Computed values

* CoFe₂Ni₃(010) (space group Cmmm), 10.4 Å thick: EAM (force field) surface energy 1.8 J/m²
* TiTaWAl, (110) film, about 12 Å thick: PBEsol lattice constant a 4.612 Å, lattice constant b 6.067 Å, mean distance to the nearest neighbour 2.693 Å, height between the outermost atoms 9.647 Å
* CF₂Ti₂ MXene, Fᵢ×, 35-atom cell, chemical potentials of the pure elements: r2SCAN (remark: doubtful: it includes the strain energy of another functional's geometry) formation energy -2.3 eV
* ordered MoS₀.₅Te₁.₅ (space group P3m1), Vac_Te× (site 2 of 3), 24-atom cell, chemical potentials of the pure elements: rev-vdW-DF2 formation energy 2.5 eV
* Ge₂Li₄O₃S₃ (space group P1): PBEsol volume 14 Å³ per atom
* CuGaIrPd(110) (space group F4̄3m), 4.2 Å thick: PBEsol density of states within about 0.2 eV of the Fermi level 0.868 states/eV per atom
* Sr3PdSn3Bi2 (space group P-62m), (10-10) surface, 7.1 Å film: WC (remark: doubtful) work function 2.3 eV
* Rb2CrF6 (space group Fm-3m), neutral Rb interstitial, 36-atom cell: r2SCAN largest shift of a host atom 0.562 Å
* Cu₄La₃O₂P₄(101) (space group I4/mmm), 11.8 Å thick: PBEsol density of states within about 0.2 eV of the Fermi level 0.309 states/eV per atom
* CrPt₄Rh (space group Cm): PBEsol mean distance from Rh to its 12 nearest neighbours 2.715 Å, mean distance from Pt to its 12 nearest neighbours 2.739 Å
* CoPtNi2Al4 (space group P4mm), (110) surface, 10.2 Å film: r2SCAN work function 4.9 eV
* hP6-tungsten diboride(101̄0), 5.0 Å thick: LDA (remark: doubtful: it includes the strain energy of another functional's geometry) surface energy 3.1 J/m²
* B₂GeRh₅Sc₂ (space group P4/mbm), Ta_Sc, substitution level 1/8: r2SCAN+SOC (remark: doubtful: it includes the strain energy of another functional's geometry) substitution energy 1.9 eV
* ordered Cs₁.₅Li₁.₅As (space group R3̄m), Vac_Cs× (18-fold site), simulation box of 32 atoms: r2SCAN mean outward shift of the defect site's first shell of neighbours -0.062 Å, largest shift of a host atom 0.291 Å
* Cu₂Sc₂Sn(110) (space group Cmmm), 11.9 Å thick: r2SCAN mean distance to the nearest neighbour 2.576 Å, distance between the film's outermost nuclei 10.22 Å, shortest distance between two atoms 2.409 Å
* Mn₂O₅Sr₂ (space group Pbam): PBEsol0 (remark: not the ground state) calculated widest gap near the Fermi level 2.389 eV, calculated gap between filled and empty levels 2.389 eV, largest spin moment on one atom 3.352 μB; vs expt.: ordered moment = 3.44 μB (for Mn, 20 K, neutron powder diffraction)